Simulation summary

[rev-vdW-DF2] BiSb3Se2Te4 [#6], two-dimensional crystal, 2 layers (remark: doubtful): E_vac − E_VBM = 3.7 eV
[HSE06] CuPt-ordered In2AsSb, (11-20) surface, 8.9 Å film: calculated bandgap = 1.3 eV; vs experiment: InAs0.50Sb0.50 (alloy, zinc blende, F-43m): band gap = 0.11 eV (film, 5 K, magneto-infrared transmission)
[PET-OMAD-S+D3(BJ) (machine-learned potential)] Sn5S3Se7 [Cm]: bulk elastic modulus = 42 GPa
[TPSS] ScTeI, Sb-for-Te substitution in a sheet, 25% Sb (remark: doubtful): work function = 5.5 eV
[PBEsol] LiAg3 [#194]: electronic density of states at the Fermi level N(E_F) = 0.317 states/eV per atom
[r2SCAN+D3(BJ)] Sr2PH [#156] (remark: doubtful: it includes the strain energy of another functional's geometry): formation energy from the elements = -1.0 eV per atom
[r2SCAN+rVV10] AsSbCl3I3 [#143], two-dimensional crystal, 2 layers (remark: doubtful): electron affinity = 4.2 eV
[AM05] HfZr [#187], (11-20) surface, 6.3 Å film: work function = 2.5 eV
[PBE] HfTiH4 [#166], (11-20) surface, 8.2 Å film: electronic DOS in a window of about ±0.2 eV centered on the Fermi energy = 0.485 states/eV per atom
[r2SCAN] TiSnP2N6 [Imm2]: cell volume per atom = 13 Å3/atom
[LDA] SnGeS2 [Pmc21], sheet, 3 layers (remark: doubtful): electron affinity = 3.6 eV
[PET-MAD-S 1.6 (machine-learned potential)] Mn3Ir [#194], (0001) surface, 4.0 Å film: E_surf = 2.8 J m⁻²